r2SCAN, averaged at 300 K run on Ruddlesden-Popper Sr2TiO4 [I4/mmm] finished: direction-averaged hole mass = 1.74 mₑ
r2SCAN+rVV10 run on LiBe2F5 [P21, #4] finished: density = 2.35 g cm⁻³, crystal binding energy relative to isolated atoms = 5.12 eV atom⁻¹
an independent-particle absorption spectrum (r2SCAN, shifted to HSE06's gap) run on α-KTe (remark: by direct transitions alone, 2.06 eV above the indirect gap) finished: optical absorption edge taken at α = 1 μm⁻¹ = 3.09 eV
r2SCAN+D4 run on Li2BiCuI6 [R3] (remark: or more) finished: effective hole mass mh* along the direction of largest mass = 50 mₑ
an independent-particle absorption spectrum (r2SCAN, shifted to HSE06's gap) run on Sr4Al6O12Te sodalite finished: birefringence (λ = 589 nm) = 0.000, refractive index at a wavelength of 589 nm = 1.77, theoretical optical absorption edge minus bandgap = 0.03 eV
r2SCAN with spin-orbit coupling run on CaHfO3 [R3c] finished: single-axis share of the spin texture at the conduction band minimum in r²SCAN = 50 %, r²SCAN spin-splitting energy ΔE at the CBM = 78 meV, conduction-band split-off energy (r2SCAN) = 0.244 eV, r2SCAN spin splitting at the valence band maximum = 44 meV, r2SCAN Rashba coefficient αR at the CBM = 0.43 eV Å
DFT (r2SCAN) run on Zn2NBr [Pna21, #33] finished: theoretical direct gap Eg^dir = 2.54 eV [experiment: band gap = 3.28 eV]
DFT (r2SCAN) run on AgInS2 [R-3m, #166] finished: density = 5.96 g cm⁻³, energy above the lowest-energy combination of other phases = 47 meV per atom [experiment: AgInS2 (chalcopyrite, I-42d): density = 4.97 g/cm³]
DFT (r2SCAN) run on SrCaNCl [R3m, #160] finished: magnetic moment per atom = 0.0 μ_B/atom
DFT (r2SCAN) run on Li2TiN2 [P-3m1, #164] finished: ε_inf = 8.82, wavenumber of the lowest optical phonon at the Γ point = 112 cm⁻¹, highest zone-centre vibrational frequency including the LO shift = 742 cm⁻¹
r2SCAN, from the optical spectrum run on Mg2AuAl3 [Cmcm, #63] finished: Drude plasma energy ħω_p = 6.00 eV
DFT (r2SCAN) run on Sr3Tl [Pm-3m, #221] finished: cell volume per atom = 40 Å³ per atom